Simulation summary

r²SCAN predicts that LaPdGa2 (Cmmm) (at 9 GPa) has a cell volume per atom of 19.7 Å3/atom.
PBE+rVV10L predicts that Pb3ZrTi2O9 (Cmm2) (remark: doubtful) has a CBM effective mass of 1.14 mₑ.
r²SCAN gives Mg3Zr2O7 (Cmc2_1) a formation enthalpy of -3.30 eV atom⁻¹.
PET-OMAD-S (machine-learned potential) predicts that InGaAl2Sb4 (Pmm2) has a formation enthalpy of -0.10 eV atom⁻¹.
PBEsol predicts that ordered Ta0.5Nb0.5Co3 (P-6m2) has a cell volume per atom of 11.6 Å3/atom.
r²SCAN predicts that Sr3ZrHfTiO9 (Amm2) (-0.75% biaxial strain parallel to (100)) has a lattice parameter a of 4.082 Å, a unit-cell edge length b of 5.690 Å, a c-axis length of 17.12 Å, a density of 6.051 g/cm3, an average nearest-neighbor distance ⟨d_NN⟩ of 2.129 Å and a minimum first-shell distance around Ti of 1.926 Å.
PET-OMAD-S (machine-learned potential) gives In2GaAl2N5 (R3m) a cell volume per atom of 12.6 Å3/atom.
PET-OMAD-S (machine-learned potential) gives ordered Zr0.5Ti0.5N (P-6m2) (-1.5% biaxial strain parallel to (0001)) a cell volume per atom of 10.3 Å3/atom.
PBEsol gives SnBiGaTe4 (R3m) (in the SnBiSbTe4 lattice) a N(E) within ~0.2 eV of E_F of 0.364 states/eV per atom.
HSE06@PBE gives alpha-trigermanium tetranitride ((0001) biaxial strain, ε_∥ = -2.4%, ε_⊥ = 0) a calculated band gap of 4.31 eV.
PBE+U gives a sheet of MnBi2Te4 (+1.6% biaxial strain in its plane) an ionisation energy of 4.98 eV.
PBEsol predicts that W2AlN3 (Immm) (at 8 GPa) has a lattice parameter a of 2.808 Å, a unit-cell edge length b of 4.126 Å, a c-axis length of 9.553 Å, a density of 13.11 g/cm3, an average nearest-neighbor distance ⟨d_NN⟩ of 2.014 Å and a minimum first-shell distance around W of 2.105 Å.
revTPSS gives ordered Al0.5Ga0.5As (Cm) a calculated band gap of 1.02 eV.
MACE-MPA-0 (machine-learned potential) predicts that κ-AlCo3C (Pm-3m) (on the lattice of MgCo3C) has an isotropic aggregate V_P of 6.676 km/s, a speed of sound (shear waves, polycrystal) of 3.572 km/s and an elastic-constant Debye temperature T_D of 538.6 K.
When HgTe (zinc blende, F-43m) is measured, the highest zone-centre phonon is 116 cm⁻¹ (film, 1.5 K, resonant Raman scattering). r²SCAN gives cubic mercury(II) telluride (F-43m) (remark: without LO-TO splitting) a maximum zone-center phonon frequency (no LO-TO splitting) of 101 1/cm.
PBEsol predicts that In2AlNSb2 (I-4m2) has a N(E) within ~0.2 eV of E_F of 0.344 states/eV per atom.